crystal & space group & case & observed & functional & remark & result \\
\hline
CaTiF6 & C2/m & (100) surface, 12.3 Å film & - & HSEsol & - & computed band gap 6.8 eV \\
IrCo6Pt & #187 & neutral N interstitial defect, periodic cell with 24 atoms & - & HSEsol & doubtful: the cells may be in different spin or electronic states, so their differences needn't come from the stated change & total magnetization of the cell 40.26 μB \\
CaHf2Ir2 & #139 & Hf-site Zr, site fraction 1/10 & - & r²SCAN & - & ΔE_sub 0.1 eV \\
Ti3Ga5 & #47 & neutral antisite Ga on the Ti sublattice (next to 10 Ga and 2 Ti), in the gallium-rich limit, using a cell of 32 atoms & - & HSE06 & doubtful: it includes the strain energy of another functional's geometry & energy of formation 0.8 eV \\
calcite-type InBO3 & R-3c & - & band gap 5.4 eV (powder) & PBE0@PBE & - & computed band gap 5.4 eV \\
double perovskite Ba2CdTeO6 (110) & - & 5.9 Å thick film & - & PBEsol & - & specific surface energy 1.0 J m-2 \\
TlCoBiCl6 (11-20) & #149 & 10.0 Å thick film & - & HSE06 & - & IP 7.4 eV \\
Ga3Al2P4Sb (010) & #44 & 7.9 Å thick film & - & HSE06 & - & computed minimum direct energy gap 1.597 eV \\
CaMg4Rh & #51 & neutral O interstitial defect, periodic cell with 48 atoms & - & PBEsol & - & near-Fermi-level density of states (DOS, window half-width ≈ 0.4 eV) 0.512 states/eV per atom \\
AgSnAsTe3 & #11 & - & - & PBEsol & - & computed maximum gap around the Fermi energy 0.305 eV; computed energy of the lowest unoccupied state relative to the highest occupied state 0.305 eV \\
SrO2 & Cmcm & (100) surface, 10.3 Å film & - & HSE06 & - & mean nearest-neighbour distance 1.803 Å; distance between the top and bottom atomic planes of the slab 8.966 Å; minimum interatomic distance 1.473 Å \\
ordered Cd0.5Zn0.5S & #25 & - & - & PBEsol & - & computed maximum gap around the Fermi energy 1.316 eV; computed energy of the lowest unoccupied state relative to the highest occupied state 1.316 eV \\